DFT results

1. thallium(I) carbonate (Tl<sub>2</sub>CO<sub>3</sub>) (C2/m, #12), O<sub>i</sub><sup>×</sup> center, 36-site supercell: DD-r2SCANH calculated maximum bandgap in the neighbourhood of the Fermi energy 3.852 eV, calculated ε(lowest unoccupied) − ε(highest occupied) 3.852 eV
2. SiO2 (P1), Nb substituting for Si (site 2 of 4), 25% Nb: DFT-HSE06 calculated maximum bandgap in the neighbourhood of the Fermi energy 3.460 eV, calculated ε(lowest unoccupied) − ε(highest occupied) 2.827 eV, total magnetic moment per cell 1 Bohr magnetons [experiment: undoped SiO2 (phase not stated): band gap = 9.0 eV (indirect)]
3. PbSn<sub>5</sub>Se<sub>6</sub> (C2/m, #12), Ar<sub>i</sub><sup>×</sup> center, 36-site supercell: PBE0+SOC calculated maximum bandgap in the neighbourhood of the Fermi energy 0.867 eV, calculated ε(lowest unoccupied) − ε(highest occupied) 0.867 eV
4. Ba<sub>2</sub>CdH<sub>6</sub> (I4/mmm, #139), Zn<sub>Cd</sub> center, 1-in-5 replacement: HISS calculated maximum bandgap in the neighbourhood of the Fermi energy 2.796 eV, calculated ε(lowest unoccupied) − ε(highest occupied) 2.796 eV
5. Al5P3As2 (Cm), S substituting for P (site 2 of 3), 1 in 15: DFT (LDA) calculated maximum bandgap in the neighbourhood of the Fermi energy 1.446 eV, calculated ε(lowest unoccupied) − ε(highest occupied) 0.000 eV
6. NaYPO<sub>4</sub>F (C2/m, #12), Sc<sub>Y</sub> center, 1-in-4 replacement: vdW-DF-cx calculated maximum bandgap in the neighbourhood of the Fermi energy 4.467 eV, calculated ε(lowest unoccupied) − ε(highest occupied) 4.467 eV
7. chalcopyrite AgAlS2 (I-42d), Te substituting for Al, 1 in 10: DFT-HSE06 (remark: doubtful) calculated maximum bandgap in the neighbourhood of the Fermi energy 1.141 eV [experiment: undoped AgAlS2 (chalcopyrite, I-42d): band gap = 3.13 eV]
8. AgP<sub>2</sub>BiS<sub>6</sub> (P-1, #2), As<sub>S</sub> center (site 2 of 6), 1-in-24 replacement: HISS (remark: doubtful) calculated maximum bandgap in the neighbourhood of the Fermi energy 1.672 eV [experiment: undoped AgP2BiS6 (P-1): band gap = 1.7 eV (powder, 295 K, diffuse reflectance)]
9. orthorhombic mercury(II) oxide, Ge<sub>Hg</sub> center, 1-in-16 replacement: DFT-HSE06 calculated maximum bandgap in the neighbourhood of the Fermi energy 1.320 eV, calculated ε(lowest unoccupied) − ε(highest occupied) 1.320 eV [experiment: undoped HgO (Pnma): band gap = 2.2 eV]
10. Al2PSb (Cm), As substituting for Sb (site 1 of 3), 5.56% As: DFT-HSE06 calculated maximum bandgap in the neighbourhood of the Fermi energy 1.371 eV, calculated ε(lowest unoccupied) − ε(highest occupied) 1.371 eV
11. ordered Mg<sub>0.5</sub>Zn<sub>0.5</sub>SiP<sub>2</sub> (I-4, #82): DFT-HSE06 calculated maximum bandgap in the neighbourhood of the Fermi energy 2.014 eV, calculated ε(lowest unoccupied) − ε(highest occupied) 2.014 eV
12. ordered Sc<sub>0.625</sub>Al<sub>0.375</sub>N (R-3m, #166): DFT-PBEsol calculated maximum bandgap in the neighbourhood of the Fermi energy 0.348 eV, calculated ε(lowest unoccupied) − ε(highest occupied) 0.348 eV
13. ordered Mg<sub>0.2</sub>Cd<sub>0.4</sub>Zn<sub>0.4</sub>Se (R3m, #160), Se<sub>i</sub><sup>×</sup> center, 40-site supercell: r2SCAN+D3(BJ) calculated maximum bandgap in the neighbourhood of the Fermi energy 1.497 eV, calculated ε(lowest unoccupied) − ε(highest occupied) 1.497 eV
14. Sr2MgMoO6 (P-1): mBEEF calculated maximum bandgap in the neighbourhood of the Fermi energy 2.647 eV, calculated ε(lowest unoccupied) − ε(highest occupied) 2.647 eV [experiment: optical gap = 2.7 eV (at room temperature, from the onset of optical absorption)]
15. ordered Hf<sub>0.6</sub>Ti<sub>0.4</sub>S<sub>0.4</sub>Se<sub>1.6</sub> (C2/m, #12), Vac<sub>Hf</sub><sup>×</sup> center (next to 6 Se), 45-site supercell: r2SCANh (remark: doubtful: the cell, or its vacuum, may be too small for this result) calculated maximum bandgap in the neighbourhood of the Fermi energy 0.993 eV, calculated ε(lowest unoccupied) − ε(highest occupied) 0.993 eV
16. MgO2 (Pa-3), Be substituting for O, 12.5% Be: mBJ calculated maximum bandgap in the neighbourhood of the Fermi energy 4.014 eV, calculated ε(lowest unoccupied) − ε(highest occupied) 4.014 eV [experiment: MgO2 (Pa-3): optical gap = 4.41 eV (nanostructure, UV-Vis absorption)]
17. SrPbHf<sub>2</sub>O<sub>6</sub> (Amm2, #38): r2SCAN0 calculated maximum bandgap in the neighbourhood of the Fermi energy 5.745 eV, calculated ε(lowest unoccupied) − ε(highest occupied) 5.745 eV
18. α-SnF2 (C2/c): DD-RSH-CAM calculated maximum bandgap in the neighbourhood of the Fermi energy 5.059 eV, calculated ε(lowest unoccupied) − ε(highest occupied) 5.059 eV
19. GaNbO4 (I41md), neutral Nb-on-Ga antisite, 36-atom cell: B1WC calculated maximum bandgap in the neighbourhood of the Fermi energy 2.055 eV, calculated ε(lowest unoccupied) − ε(highest occupied) 1.263 eV
20. Ga<sub>5</sub>AlN<sub>6</sub> (Pm, #6), Vac<sub>Ga</sub><sup>×</sup> center (site 1 of 5), 24-site supercell: HSEsol (remark: doubtful) calculated maximum bandgap in the neighbourhood of the Fermi energy 0.821 eV
21. wurtzite-derived Zn<sub>2</sub>PN<sub>3</sub>, Se<sub>P</sub> center, 1-in-6 replacement: DD-RSH-CAM calculated maximum bandgap in the neighbourhood of the Fermi energy 2.654 eV, calculated ε(lowest unoccupied) − ε(highest occupied) 2.654 eV, total magnetic moment per cell 1 Bohr magnetons, max. atomic spin moment m<sub>s</sub> 0.449 Bohr magnetons [experiment: undoped Zn2PN3 (Cmc21): band gap = 3.8 eV (powder, 295 K, diffuse reflectance)]
22. La2YIn3Te6 (C2/m): DFT-HSE06 calculated maximum bandgap in the neighbourhood of the Fermi energy 0.652 eV, calculated ε(lowest unoccupied) − ε(highest occupied) 0.652 eV
23. ordered Mg<sub>0.5</sub>Cd<sub>0.5</sub>S<sub>0.5</sub>Se<sub>0.5</sub> (Pm, #6), Vac<sub>Cd</sub><sup>×</sup> center (next to 1 S and 3 Se), 32-site supercell: MS-PBEl calculated maximum bandgap in the neighbourhood of the Fermi energy 1.724 eV, calculated ε(lowest unoccupied) − ε(highest occupied) 1.724 eV
24. ordered AgGa<sub>0.5</sub>Al<sub>0.5</sub>O<sub>2</sub> (I-4, #82): BEEF-vdW calculated maximum bandgap in the neighbourhood of the Fermi energy 0.625 eV, calculated ε(lowest unoccupied) − ε(highest occupied) 0.625 eV